DFT results

Calculations on NaCl-type ScP with DFT (LDA) yield a mean atomic volume of 17.6 Å3/atom. As measured, ScP (Fm-3m) has a volume of 18.74 Å³/atom (diffraction).
With MACE-MPA-0 (machine-learned potential), we obtain for BaLiP (P-62m) (+0.8% biaxial strain in the (0001) plane) a strain energy of 0.632 meV atom⁻¹ and a mean in-plane normal stress in the tension-positive convention of 0.486 GPa.
With PBE+D3(BJ), we obtain for ordered MoS1.5Se0.5 (P3m1) (+1.2% shear strain between [11-20] and [0001]) a harmonic mean of the directional hole effective masses of 0.783 m₀, a strain energy of 0.174 meV atom⁻¹ and a shearing stress (τ) of 0.260 GPa.
Calculations on ordered MnGa0.5Al0.5Ge (P4mm) (-2.4% biaxial strain in the (110) plane) with DFT (PBEsol) yield a DOS at EF of 0.750 states/eV per atom, a spin polarization near the Fermi level of -71.81 %, a largest local magnetic moment (spin contribution) of 1.579 Bohr magnetons and a mean in-plane normal stress in the tension-positive convention of -6.719 GPa.
Calculations on alpha-V2O5 (Pmmn) (+1% biaxial strain in the (100) plane) with PET-OMat-S (machine-learned potential) (remark: doubtful: it relaxed to a cell whose proportions differ from the given one's by over 8%) yield a mean atomic volume of 14.4 Å3/atom. In experiments on unstrained V2O5 (Pmmn), the volume is 12.80 Å³/atom (292 K, diffraction).
Calculations on a sheet of CrSe2 (+4% uniaxial strain in its plane, at right angles to a shortest lattice vector, other dimensions held) with DFT (r2SCAN) yield a magnetic moment of 0.76 Bohr magnetons per atom.
Calculations on L21 Co2MnGe with DFT (PBEsol) (remark: doubtful) yield a magnetic moment of 1.25 Bohr magnetons per atom. Measurements on it find a saturation moment per atom of 1.27 μB (magnetisation measurement).
Calculations on Pt5CoGeSi5 (Pm) with PET-OMat-S (machine-learned potential) yield a mean atomic volume of 14.5 Å3/atom.